ZnGeN2 (P-6m2, no. 187) by PBE+D3(BJ) => DOS within ~0.2 eV of EF 0.370 states/eV per atom, mean magnitude of the group velocity on the Fermi surface 3.298 10⁵ m/s, elastic stiffness constant C11 236.4 GPa, elastic stiffness constant C12 268.2 GPa, elastic stiffness constant C13 -6.25 GPa, elastic stiffness constant C33 85.98 GPa
Hf2ZrAl (Pmm2, no. 25), (010) biaxial strain, ε = +0.8% by GGA-PBEsol => longest Zr bond length in the first coordination shell 3.149 Å, relative change in the (010) interplanar spacing -0.723 %
WAl (P4/mmm), on the lattice of TiAl by GGA-PBEsol => DOS within ~0.2 eV of EF 0.770 states/eV per atom, mean magnitude of the group velocity on the Fermi surface 5.931 10⁵ m/s, elastic stiffness constant C11 297.7 GPa, elastic stiffness constant C12 64.88 GPa, elastic stiffness constant C13 140.6 GPa, elastic stiffness constant C33 209.8 GPa
NaCrSe2 (R-3m) by PW91 => volume per atom 21.3 Å^3/atom [lab value: volume = 20.34 Å³/atom (4 K, diffraction)]
ScGe2SbSe5 (P3m1, no. 156), uniaxial [1-100] strain of +1.5% by optB88-vdW => theoretical band gap 0.64 eV
BAl7N8 (Cm) by MACE-MPA-0 (machine-learned potential) => volume per atom 10.0 Å^3/atom
VCo2Sn (Fm-3m) by DFT-LDA (remark: doubtful: it includes the strain energy of another functional's geometry) => formation energy per atom -0.07 eV atom⁻¹
ordered SnSe0.25Te0.75 (P4/mmm, no. 123), (001) biaxial strain, ε = -4.5% by GGA-PBEsol => strain energy per atom 64.63 meV atom⁻¹, mean in-plane stress (negative in compression) -8.706 GPa
HfNbTi2O8 (Pmmm, no. 47) by r²SCAN => DOS within ~0.4 eV of EF 0.383 states/eV per atom
Sc2Ga2Al3N7 (Cm), -3.6% biaxial strain in the (001) plane, other dimensions held by GGA-PBEsol => theoretical band gap 1.95 eV
ordered Si0.5Ge0.5O2 (Cmmm, no. 65) by GGA-PBEsol => formation energy per atom -2.22 eV atom⁻¹
ordered Cd0.5Zn0.5Te (P3m1, no. 156) by GGA-PBE => min. optical phonon freq. at Γ (imag. as negative) 20.77 1/cm
portlandite CaH2O2 by DFT-LDA => electron effective mass m* 0.46 m_0
InGaAl2P4 (P-4m2, no. 115) by r²SCAN => elastic stiffness constant C33 124.3 GPa, elastic stiffness constant C44 60.87 GPa, VRH Poisson's ratio 0.261, Vickers hardness HV from an empirical formula 7.211 GPa, aggregate compressional wave velocity VP 6.517 km s⁻¹, transverse acoustic velocity vT in polycrystalline form 3.705 km s⁻¹
Ga3Sb2As (P3m1, no. 156) by GGA-PBEsol => cell length a 4.228 Å, unit cell dimension c 10.35 Å, ρ 5.466 g/cm^3, mean distance to the closest neighbouring atom 2.553 Å, min. As–1NN distance 2.467 Å, longest As bond length in the first coordination shell 2.550 Å
CuAl3 (Pm-3m, no. 221) by MACE-MPA-0 (machine-learned potential) => G_VRH 22.27 GPa, aggregate Young's modulus Y (VRH) 61.76 GPa, total-energy difference E − E_Cmmm 2.16 meV atom⁻¹, VRH Poisson's ratio 0.387, aggregate compressional wave velocity VP 5.489 km s⁻¹, transverse acoustic velocity vT in polycrystalline form 2.359 km s⁻¹